First-principles data

Task: estimate the r2SCAN result for La2Ni3Ge (space group P-6m2) (-1% biaxial strain in the (0001) plane).
Answer: lattice parameter along the a axis 4.075 angstrom, c 8.298 angstrom, volumetric mass density 7.329 g/cm3, mean nearest-neighbor separation 2.602 angstrom, distance from lanthanum to the closest atom in its first coordination shell 3.101 angstrom and d<sub>max</sub> from La to its first coordination shell 3.172 angstrom

Task: estimate the PBEsol result for Cu<sub>2</sub>Ca<sub>2</sub>NAs (space group P-6m2, #187).
Answer: DOS within ~0.2 eV of E<sub>F</sub> 0.154 states/eV per atom

Q: What does MACE-MPA-0+D3(BJ) (machine-learned potential) give for Hf<sub>3</sub>S<sub>4</sub>Se<sub>2</sub> (space group P31m, #157)?
A: The elastic stiffness constant C<sub>44</sub> is 9.67 GPa and the ν<sub>VRH</sub> is 0.234.

Q: What does vdW-DF-C09 give for Hf<sub>3</sub>C<sub>2</sub>N (space group P-3m1, #164) (+5.4% shear strain between [0001] and [1-100])?
A: The DOS within ~0.2 eV of E<sub>F</sub> is 0.160 states/eV per atom, the E(ε) − E(0) is 23.80 meV/atom and the τ is 11.80 GPa.

Task: estimate the PBEsol result for VLa<sub>2</sub>AsO<sub>8</sub> (space group I-4m2, #119).
Answer: transverse acoustic velocity v<sub>T</sub> in polycrystalline form 2.694 km s⁻¹ and Debye temperature derived from elastic moduli 366.4 K

Task: estimate the HSE06 result for Ga<sub>6</sub>InP<sub>5</sub>As<sub>2</sub> (space group R3m, #160) (-2.25% uniaxial strain along [11-20], other dimensions held).
Answer: mean nearest-neighbor separation 2.383 angstrom, distance from arsenic to the closest atom in its first coordination shell 2.408 angstrom and d<sub>max</sub> from As to its first coordination shell 2.522 angstrom

Q: What does PBEsol give for TlCaSbBr<sub>5</sub>Cl (space group P1, #1)?
A: The ΔE<sub>f</sub> is -1.3 eV/atom.

Q: What does r2SCAN give for Zn<sub>2</sub>GeSiSb<sub>4</sub> (space group I-42m, #121)?
A: The DOS within ~0.2 eV of E<sub>F</sub> is 0.065 states/eV per atom.

Q: What does LDA give for B<sub>3</sub>AlN<sub>2</sub>As<sub>2</sub> (space group Cm, #8)?
A: The ΔE<sub>f</sub> is -0.4 eV/atom.

Task: estimate the r2SCAN result for SrTiO3 (space group P21/m) (+3% uniaxial strain along [001]).
Answer: d<sub>max</sub> from Ti to its first coordination shell 2.029 angstrom

Task: estimate the PBEsol result for Ba2AgP (space group R-3m).
Answer: bulk modulus K 24 GPa

Q: What does PBEsol give for CaYSn2 (space group P4/mmm)?
A: The volume per atom is 26 Å³ per atom.

Q: What does HSE06 give for InBiO<sub>3</sub> (space group Pna2<sub>1</sub>, #33) (+1.5% biaxial strain in the (010) plane, other dimensions held)?
A: The computed band gap is 4.3 eV.

Q: What does r2SCAN give for Pt (space group I4/mmm, #139)?
A: The volume per atom is 16 Å³ per atom.
Experiment gives Pt (Fm-3m) a volume of 15.08 Å³/atom (diffraction).

Q: What does r2SCAN give for Al<sub>5</sub>P<sub>2</sub>As<sub>3</sub> (space group I-4m2, #119)?
A: The volume per atom is 22 Å³ per atom.

Q: What does HSE06 give for Mg2SbAs3 (space group C2)?
A: The average nearest-neighbor distance around As (CN = 4) is 2.595 angstrom and the average nearest-neighbor distance around Sb (CN = 4) is 2.760 angstrom.

Task: estimate the r2SCAN result for PdRb<sub>2</sub>F<sub>2</sub>IBr (space group Pm, #6) (remark: doubtful).
Answer: hole effective mass (harmonic mean over directions) 1.332 m0

Q: What does HSE06 give for Cd4SSeTe2 (space group R3m, No. 160) (-0.5% biaxial strain in the (0001) plane)?
A: The strain perpendicular to the (0001) plane is 0.399 %.

Task: estimate the PBEsol result for ZnIrSr<sub>2</sub>C (space group P4/mmm, #123).
Answer: ΔE<sub>f</sub> -0.1 eV/atom

Q: What does LDA give for AgBSe<sub>2</sub> (space group I-42d, #122) (remark: doubtful: it includes the strain energy of another functional's geometry)?
A: The ΔE<sub>f</sub> is 0.0 eV/atom.

Q: What does PBEsol give for In<sub>2</sub>ScYN<sub>4</sub> (space group P4mm, #99) (-2% uniaxial strain along [001])?
A: The E(ε) − E(0) is 3.880 meV/atom and the applied uniaxial stress (σ > 0 for tension) is -5.005 GPa.

Q: What does GW (G0W0@HSE06) give for Ba3SrNb2O9 (space group P-3m1) (+2% uniaxial strain along [11-20])?
A: The computed E<sub>g</sub>^dir is 4.995 eV.

Task: estimate the LDA result for MgCN<sub>2</sub> (space group R-3m, #166) (at 8 GPa).
Answer: hole effective mass (harmonic mean over directions) 1.194 m0

Q: What does SevenNet-l3i5 (machine-learned potential) give for Cr<sub>2</sub>TaN (space group Cmmm, #65) (remark: doubtful: it relaxed to a cell whose proportions differ from the given one's by over 8%)?
A: The min. optical phonon freq. at Γ (imag. as negative) is -68.49 cm^-1.